First-principles data

Within DFT-LDA, Sn2HfGeO8 in P-1 is found to have a hole mass (harmonic mean over directions) of 1.534 m_e and an energy of mixing from HfSn3O8 and HfGe3O8 in the C2/m structure of 15.43 meV/atom.
Within GGA-PBE, YCd4SbO4 in P4/mmm is found to have a computed band gap of 0.00 eV.
LuScO3 in C2/m was studied in GGA-PBEsol, where its energy of formation equals -3.56 eV per atom.
A substitutional Sr impurity at the K site in O3-potassium chromium disulfide (1 in 7) was studied in vdW-DF-cx (remark: doubtful: the moment doesn't fit the electron count, so bands are partly filled on this k-mesh), where its net spin moment of the cell equals 21.81 μB and its largest spin moment on one atom equals 3.213 μB.
Zn2Cd2SeTe3 in R3m was studied in SevenNet-l3i5 (machine-learned potential), where its energy of formation equals -0.51 eV per atom.
Within mBJ, N substituting for O (6-fold site) in tetragonal SrTiO3 in I4/mcm (16.7% N) is found to have a net spin moment of the cell of 1 μB and a largest spin moment on one atom of 0.707 μB.
Neutral S on the Pd site in palladium thiophosphate in P-3m1 (26-atom cell, from the pure elements) was studied in MACE-MPA-0 (machine-learned potential) (remark: doubtful: it includes the strain energy of another functional's geometry), where its defect formation energy equals 2.05 eV.
KCsBr2 in R-3m was studied in HSE06@PBE, where its computed smallest direct gap equals 5.313 eV.
Within GGA-PBE, the (100) AlGaN2 surface in Pmn21 (7.9 Å film) is found to have a computed band gap of 2.10 eV.
Cd3ZnO4 in Pm-3m was studied in r²SCAN (remark: doubtful: the cell and its end members may not have kept one structure), where its energy of mixing from CdO and ZnO in the Fm-3m structure equals 77.50 meV/atom.
Within PBEsol+D3(BJ), Ca4Bi2S in Fmmm (remark: doubtful) is found to have a mean electron mass of 0.31 electron masses.
Within GGA-PBE, the (100) B27 titanium monosilicide surface (16.1 Å film) is found to have a work function of 2.88 eV.
A sheet of InSbSTe2 in R3m (2 layers) was studied in r2SCAN+rVV10, where its computed band gap equals 0.00 eV.
SnZrBa2O6 in Fm-3m was studied in rigid-ion Morse (force field), where its volume equals 14.4 Å³ per atom.
An ultrathin sheet of dibismuth tritelluride in R-3m (2 layers) was studied in PBE+D3, where its computed band gap equals 0.55 eV. As measured, Bi2Te3 (R-3m) has a band gap of 0.1 eV (film, 2 layers, Scanning tunnelling spectroscopy).
A substitutional Au impurity at the Zn site (site 1 of 2) in Zn2CdTe3 in P3m1 (1 in 8) was studied in r²SCAN, where its lattice constant a equals 4.411 Å, its lattice constant c equals 10.96 Å, its mean distance from the doped site to its 4 nearest neighbours equals 2.724 Å and its change in volume per atom equals 0.186 %.
ZrHf5N6 in P-6m2 was studied in PET-OMat-S (machine-learned potential), where its elastic constant C44 equals 116.6 GPa and its Poisson's ratio (Hill average) equals 0.249.
Within AM05, Sn3Cd3Ni2Ag2 in Pm (remark: doubtful: it includes the strain energy of another functional's geometry) is found to have an energy of formation of -0.03 eV per atom.
the (001) anatase-type zirconium(IV) oxide surface (8.1 Å film) was studied in DFT-LDA, where its ionization potential equals 6.29 eV.
Heusler Zn2AuCu in Fm-3m was studied in PET-OMAD-S (machine-learned potential) (remark: doubtful: the cell and its end members may not have kept one structure), where its energy of mixing from CuZn and AuZn in the Pm-3m structure equals 5.233 meV/atom.
Within vdW-DF, the (110) GaScAlN3 surface in I4mm (4.3 Å film) is found to have an electron affinity of 2.74 eV.
the (101) titanium diantimonide surface in I4/mcm (8.7 Å film) was studied in r²SCAN (remark: doubtful: it includes the strain energy of another functional's geometry), where its surface energy equals 0.92 J/m².
Within PET-OMAD-S (machine-learned potential), the (110) rock-salt indium monophosphide surface (9.8 Å film) is found to have a surface energy of 0.78 J/m². Experimentally, InP (F-43m) has a surface energy of 0.86 J/m² ((110) face, fracture surface energy).
the (100) Ni2Co3Si10 surface in C2/m (10.8 Å film) was studied in DFT-LDA, where its density of states within about 0.2 eV of the Fermi level equals 0.368 states/eV per atom.
A substitutional Ge impurity at the Al site (next to 1 As and 3 Sb) in Al3Sb2As in P3m1 (1 in 12) was studied in HSE (remark: doubtful: differences from other cells or methods may come from unequal k-meshes, smearings or other settings), where its net spin moment of the cell equals 0.000 μB and its largest spin moment on one atom equals 0.000 μB.
A slab cut parallel to the (111) plane of sodium monosulfide (about 11 Å thick, with Li for the outermost Na) was studied in HSE06@PBE, where its computed band gap equals 3.72 eV.
the (010) Nb2TaN3 surface in Amm2 (8.8 Å film) was studied in GGA-PBEsol, where its work function equals 4.25 eV.
Within r2SCAN+rVV10, an ultrathin sheet of antimony orthophosphate in P21/m (1 layer) is found to have a hole mass (harmonic mean over directions) of 1.345 m_e.
The (010) surface of PbSn3O8 in Cmmm (6.9 Å film) was studied in PBE+D3(BJ), where its ionization potential equals 7.60 eV.
Within GGA-PBE, the (11-20) ZnMgO2 surface in P3m1 (6.5 Å film) (remark: doubtful: it includes the strain energy of another functional's geometry) is found to have a surface energy of 1.32 J/m².
A substitutional In impurity at the Zn site (site 1 of 3) in Zn3CdS2Se2 in P3m1 (16.7% In) was studied in DFT-LDA (remark: doubtful), where its net spin moment of the cell equals 0.187 μB and its largest spin moment on one atom equals 0.061 μB.
Within DFT-LDA, CdPbTe2 in R-3m is found to have a density of states within about 0.2 eV of the Fermi level of 0.157 states/eV per atom and a mean Fermi velocity of 5.078 10⁵ m/s.